First-principles data

formula & space group & case & functional & remark & computed bandgap energy [eV] & measured \\
\hline
HfW3O8 & Immm & - & DFT (LDA) & - & 0.00 & - \\
monoclinic HfO2 & P21/c & +2.4% biaxial strain in the (001) plane & HSE06@PBE & - & 5.83 & unstrained HfO2 (monoclinic, P21/c): band gap = 6.0 eV (approximate) \\
WGePbO6 & P2 & - & HSE06@PBE & - & 4.89 & - \\
InBPAs & R3m & - & DFT-r2SCAN & - & 0.36 & - \\
ordered Sn0.125Si0.875C & Cm & - & HSE06@PBE & - & 2.54 & - \\
Cd2Sn4S3Se3 & P2/m & biaxially strained by +3% in the (100) plane & DFT-PBE & doubtful: so small a gap may close between the k-points & 0.02 & - \\
SnZn5S6 & P3m1 & - & DFT-PBEsol & - & 0.27 & - \\
MgGeN2 & P3m1 & -0.5% biaxial strain in the (0001) plane & DFT-HSE06 & - & 1.51 & MgGeN2 (Pna21): band gap = 4.28 eV (film, optical transmittance) \\
TaNbIr2 & P4/mmm & +0.8% biaxial strain in the (001) plane & DFT-r2SCAN & - & 0.00 & - \\
Hf2SnSiO8 & I-4m2 & biaxially strained by -4.5% in the (110) plane & HSE06@PBE & - & 5.77 & - \\
NiAs-type TiS & - & +1% axial strain along [0001] at fixed cross-section & DFT-PBEsol & - & 0.00 & - \\
RuNbN2 & P3m1 & - & AM05 & - & 0.00 & - \\
TiPdGe & P4/nmm & - & DFT-PBEsol & - & 0.00 & - \\
YScGaN3 & P3m1 & - & DFT-PBEsol & - & 0.74 & - \\
SrCa2Ni3O6 & Cmmm & - & DFT-r2SCAN & - & 0.00 & - \\
CdF2 & - & atomically thin sheet & DFT-r2SCAN & - & 4.57 & - \\
InGa2AlO6 & Cm & biaxially strained by +1.6% in the (001) plane & HSE06@PBE & - & 3.10 & - \\
Ba2HgGa2O6 & R-3m & - & HSE06@PBE & - & 2.14 & - \\
ordered CdTe0.5Se0.5 & P-4m2 & biaxially strained by -2.4% in the (110) plane & HSE06@PBE & - & 1.11 & - \\
Si2N2O & Cmc21 & - & PBE0@PBE & - & 7.15 & - \\
SiP & - & sheet, +2% biaxial strain in its plane & HSE06@PBE & - & 2.33 & - \\
MgCdZn2O4 & P3m1 & - & HSE06@PBE & - & 1.84 & - \\
Pd2AuAg & C2/m & under an applied pressure of 5 GPa & DFT-PBE & - & 0.00 & - \\
CoAgAl & I4mm & -1.6% uniaxial strain along [001] & RPBE & - & 0.00 & - \\
Hf2Zr2S3Se5 & P3m1 & biaxially strained by +3% in the (0001) plane & PBE+D3(BJ) & - & 0.46 & - \\
CoAsP & P21 & -2.4% biaxial strain in the (001) plane & DFT-PBEsol & - & 0.42 & - \\
CsTlBrF2 & Imm2 & uniaxial strain ∥ [001]: +2% & HSE06@PBE & doubtful: the step to a band edge, which was taken from another method's bands, may not hold here & 3.35 & - \\
PtPdSi2 & P21/m & - & LDA (VWN) & - & 0.00 & - \\
RuNiPt2 & P4/mmm & - & DFT-PBE & - & 0.00 & - \\
AgZn2OH3 & P4/mmm & - & DFT-PBE & - & 0.00 & - \\
TlGaSeTe & P3m1 & - & PBE0 & - & 0.38 & - \\
NaTiNBr & R3m & - & DFT-r2SCAN & - & 0.00 & - \\